Computed values

Ir₂Co₄Pt [No. 44] | DFT (PBEsol) | lattice constant a 2.616 Å | lattice constant b 3.560 Å | lattice constant c 18.21 Å | density 15.96 g/cm³ | mean distance to the nearest neighbour 2.531 Å | shortest distance between two atoms 2.493 Å
NaBa₂O₆At [No. 225] | DFT (PBEsol) | energy of formation -1.8 eV per atom
RuCo₄Rh₄ [No. 8] | DFT (r2SCAN) | calculated band gap 0.0 eV
La₆In₂Sb, (10-10)-oriented slab, ~8 Å thick, indexed on the ordered crystal's axes, outermost In replaced by Zn | PBEsol+SOC | density of states within about 0.2 eV of the Fermi level 1.695 states/eV per atom
FeB [No. 63] | PET-OMat-S (machine-learned potential) | volume 8 Å³ per atom [experimental value: FeB (Pnma): volume = 8.23 Å³/atom (300 K, diffraction)]
PdNb₂S₆ [No. 12] | r2SCAN+SOC | density of states within about 0.4 eV of the Fermi level 0.135 states/eV per atom
AuCuInSn₃ [No. 156], neutral missing In atom (VIn) (next to 1 Au, 1 Cu and 6 Sn), supercell of 36 atoms | DFT (PBEsol) | density of states within about 0.4 eV of the Fermi level 0.406 states/eV per atom
L12 Ni₃Sn [No. 221] | AM05 | density of states within about 0.4 eV of the Fermi level 0.852 states/eV per atom